Within r2SCAN meta-GGA, ilmenite TiSnO3 is found to have a calculated EP at the smallest direct gap of 0.84 eV and a calculated absorption onset offset E_onset − Eg of 0.43 eV.
ScB3C3 (P63/mcm) was studied in HSE06 hybrid DFT, where its calculated Eg equals 0.00 eV.
Within r²SCAN+rVV10, LiScTe2 (P-3m1) (remark: without LO-TO splitting) is found to have a highest Γ-point phonon frequency of 316 1/cm.
Within r2SCAN meta-GGA, Cu3SbTe4 (I-42m) is found to have a formation energy of -0.09 eV/atom.
Hf4CuSi4 (C2/m) was studied in r²SCAN, from the optical spectrum, where its free-carrier plasma frequency ωp equals 3.35 eV.
Bi2WO6 (Fmm2) was studied in r²SCAN+U, where its formation energy equals -1.83 eV/atom. In experiments on Bi2WO6 (Pca21), the formation enthalpy is -1441 kJ/mol (oxide-melt solution calorimetry).
Within PBEsol, for the best-conducting or the mean polarisation, MgCdAs (F-43m) (wavelength: 800, thickness: 10) is found to have a first plasmon energy Ep (best-conducting or mean polarisation) of 11.30 eV.
Ba2CdTeO6 (Fm-3m) was studied in r2SCAN meta-GGA, where its ρ_calc equals 6.91 g cm⁻³, its decomposition energy ΔEd (compound minus competing phases) equals -67 meV/atom and its cohesive energy (E_coh) equals 4.62 eV/atom.
Within r2SCAN meta-GGA, TaCoSi (Pnma) is found to have an atomic volume of 13.0 Å³/atom.
Within r2SCAN meta-GGA, Fe3GaN (R-3m) is found to have a formation energy of -0.09 eV/atom.
Within r2SCAN meta-GGA, SrLa2H4O2 (I4/mmm) is found to have a largest principal effective mass of holes of 0.63 m_0, an energy separation between the highest and second-highest valence bands at the VBM k-point of 1.56 eV, a minimum interband spacing to the next-higher band over near-edge electron states of 0.11 eV and a minimum energy spacing between the highest and second-highest valence bands near the band edge of 1.39 eV.
Within r2SCAN meta-GGA, Ni3In2Ga (P6/mmm) is found to have a ρel-ph (T = 300 K, lowest-resistivity direction) of 3.07 μΩ·cm, a ρ_max/ρ_min over crystal directions of 8.50, a phonon-limited resistivity at 77 K from the Ziman formula (r2SCAN) of 1.13 μΩ·cm, a phonon-limited temperature coefficient of resistivity α (r2SCAN, 300 K) of 0.36 % per K, a Drude momentum relaxation time at T = 300 K calculated with r²SCAN of 24.3 fs and an intraband plasma energy at the r2SCAN level of 5.19 eV.
ordered NBr0.5Cl0.5 (Pmma) was studied in r²SCAN+D4, where its ⁷⁹Br NQR frequency equals 474.27 MHz.
ScAg2 (I4/mmm) was studied in anisotropic Eliashberg theory in r²SCAN, where its superconducting transition temperature from anisotropic Eliashberg theory with the r2SCAN functional equals 0.0 K.
Within r²SCAN+rVV10, Ba3WO3N2 (Cc) is found to have a ρ_calc of 6.79 g cm⁻³, a decomposition energy ΔEd (compound minus competing phases) of -26 meV/atom and a cohesive energy (E_coh) of 5.91 eV/atom.
Within HSE06 hybrid DFT, Sm2O2(CN2) (P-3m1) (remark: 4f levels left out) is found to have a calculated Eg of 5.11 eV.